Computed values

According to LDA, CaZrIr6Si4 in P6/mmm (at 9 GPa) has a calculated E_gap of 0.00 eV.
At the HSE06@PBE level, rock-salt PbTe in Fm-3m (at 1 GPa) shows a calculated E_gap of 0.94 eV. In experiments on PbTe (rock salt, Fm-3m) at ambient pressure, the band gap is 0.19 eV (4 K, earlier experiment).
According to B3LYP, rhombohedral ClIInNa in R3m (under 2 GPa) has a calculated E_gap of 3.32 eV.
According to HSE06@PBE, trigonal Ca2ClSb in P3m1 has a calculated E_gap of 1.88 eV.